{"compound": "PdO2", "space_group": "Fd-3m", "system": "temperature: 300, carriers: electrons, doping: 19", "method": "r2SCAN meta-GGA", "AMSET electron mobility along the second-best axis at 300 K [cm2/V·s]": 112, "relative contribution of polar optical phonons to electron scattering in the pure crystal at 300 K [%]": 75, "inverse electron lifetime due to polar phonons in the impurity-free crystal at 300 K [per ps]": 10.2, "AMSET carrier mobility at an n-type doping level of 10¹⁹ cm⁻³ and T = 300 K [cm2/V·s]": 38, "electrical conductivity σ calculated with AMSET for 10¹⁹ cm⁻³ electron doping at 300 K [S/cm]": 61, "peak n-type thermoelectric power factor S²σ at 300 K along the most favorable axis, from AMSET [μW/(cm K²)]": 52.5}
{"compound": "Sn2GeTeSe2", "space_group": "Pnma", "system": "temperature: 300", "method": "Boltzmann equation in PET-MAD, on a structure that the potential relaxed and DFT didn't", "wave-like tunneling fraction of κL at 300 K from the Boltzmann transport equation with a machine learning potential [%]": 8.51, "four-phonon scattering rate normalized to the total rate for heat-carrying phonons at 300 K (BTE with MLP force constants) [%]": 13.3, "mean free path above which phonons carry half of the heat at 300 K (Boltzmann transport, machine-learned potential) [nm]": 15.1, "κ_lat (a axis, 300 K, MLIP-BTE) [W/m-K]": 0.39, "κ_lat along the b axis at 300 K from the phonon Boltzmann equation with a machine-learned potential [W/m-K]": 3.27, "c-axis phonon thermal conductivity κph at T = 300 K (Boltzmann transport equation, MLFF) [W/m-K]": 1.08}
{"compound": "rhombohedral Ba₄SrO₄", "space_group": "No. 166", "system": "(0001) surface", "method": "r2SCAN meta-GGA", "work function [eV]": 3.42}
{"compound": "cubic Cd₈Te₇Se", "space_group": "No. 216", "method": "HSE06 hybrid DFT", "theoretical bandgap energy [eV]": 1.39}
{"compound": "GaGe2SbTe6", "space_group": "R3", "system": "temperature: 600, bands: hse06, carriers: electrons, doping: 19", "method": "AMSET without the carriers' screening of phonons (r2SCAN's bands fitted to HSE06's, with spin-orbit coupling)", "relative contribution of polar optical phonons to electron scattering in the pure crystal at 600 K [%]": 89, "inverse electron lifetime due to polar phonons in the impurity-free crystal at 600 K [per ps]": 85.8, "electrical conductivity σ calculated with AMSET for 10¹⁹ cm⁻³ electron doping at 600 K [S/cm]": 57, "Seebeck coefficient calculated with AMSET at 600 K and an electron concentration of 10¹⁹ cm⁻³ [μV/K]": -411}
{"compound": "tetragonal VBO₄", "space_group": "No. 82", "system": "carriers: holes", "method": "PBEsol, with HSE06's band energies", "acoustic-phonon contribution to the hole resistivity, to the nearest 5% [%]": 35, "HSE06 valence-band density-of-states mass [m_e]": 6.53}
{"compound": "tetragonal Li₅Si₃B₁₂", "space_group": "No. 119", "method": "r2SCAN meta-GGA", "bulk modulus K [GPa]": 104}
{"compound": "orthorhombic LiIn₃AlP₃TeS", "space_group": "No. 44", "method": "r2SCAN+rVV10", "bulk modulus K [GPa]": 55}
{"compound": "chalcopyrite silver gallium telluride", "measured": "band gap = 1.15 eV", "method": "r2SCAN+rVV10", "theoretical minimum direct band gap [eV]": 0.78}
{"compound": "tetragonal SiB₄O₈", "space_group": "No. 121", "method": "HSE06 hybrid DFT", "theoretical bandgap energy [eV]": 7.33}
{"compound": "tetragonal BeGa₂GeP₄", "space_group": "No. 121", "method": "r2SCAN+rVV10", "volume [Å^3/atom]": 18.7}
{"compound": "HfTaSi", "space_group": "P4/mbm", "method": "r2SCAN meta-GGA", "magnetic moment [Bohr magnetons per atom]": 0.00}
{"compound": "tetragonal SrMgPF", "space_group": "No. 129", "system": "gap: HSE06, wavelength: 248, period: 100, width: 30, height: 150", "method": "an index that was given by hand", "remark": "a lower bound, with an index that was given by hand", "wire grid polarizer contrast ratio at 248 nm [dB]": 66.1}
{"compound": "orthorhombic magnesium silicon nitride", "space_group": "No. 33", "measured": "density = 3140 kg/m³ (ceramic, 300 K)", "method": "r2SCAN+rVV10", "mass per unit volume [g/cm3]": 3.16, "energy above the lowest-energy combination of other phases [meV per atom]": -215, "cohesive energy per atom [eV/atom]": 5.48}
{"compound": "tetragonal YAg₃OIBr₃", "space_group": "No. 129", "method": "r2SCAN meta-GGA", "mass per unit volume [g/cm3]": 6.05, "energy above the lowest-energy combination of other phases [meV per atom]": 42, "cohesive energy per atom [eV/atom]": 3.62}
{"compound": "monoclinic CuP₂ (copper diphosphide)", "space_group": "No. 14", "method": "r2SCAN meta-GGA", "modulus of elasticity in shear [GPa]": 59, "modulus of elasticity [GPa]": 148}
{"compound": "cubic Sc₃Au₃Sb₄", "space_group": "No. 220", "method": "r2SCAN meta-GGA", "mass per unit volume [g/cm3]": 9.01, "energy above the lowest-energy combination of other phases [meV per atom]": 47, "cohesive energy per atom [eV/atom]": 3.94}
{"compound": "AcGaN2", "space_group": "P21/c", "method": "MPB, on r2SCAN with the gap of HSE06", "minimum waveguide pitch (two guides, λ = 532 nm) [nm]": 571}
{"compound": "SiTe", "space_group": "C2/m", "method": "r2SCAN+rVV10", "magnetic moment [Bohr magnetons per atom]": 0.00}
{"compound": "rhombohedral Ni₂HgAl₃", "space_group": "No. 166", "method": "r2SCAN meta-GGA", "bulk modulus K [GPa]": 114}
{"compound": "chalcopyrite cadmium silicon arsenide", "space_group": "No. 122", "method": "r2SCAN, Reuss's bound at 300 K", "r2SCAN Reuss-averaged bulk modulus at 300 K [GPa]": 66.3}
{"compound": "monoclinic Lu₄HfTi₃O₁₄", "space_group": "No. 8", "method": "r2SCAN+U", "magnetic moment [Bohr magnetons per atom]": 0.00}
{"compound": "orthorhombic PbBiO₂I (lead bismuth oxyiodide)", "space_group": "No. 63", "system": "(0 1 0) surface", "method": "r2SCAN meta-GGA", "E_vac − E_VBM [eV]": 6.47}
{"compound": "orthorhombic GaAl₄P₅", "space_group": "No. 36", "method": "r2SCAN+rVV10", "mass per unit volume [g/cm3]": 2.71, "energy above the lowest-energy combination of other phases [meV per atom]": 8, "cohesive energy per atom [eV/atom]": 4.25}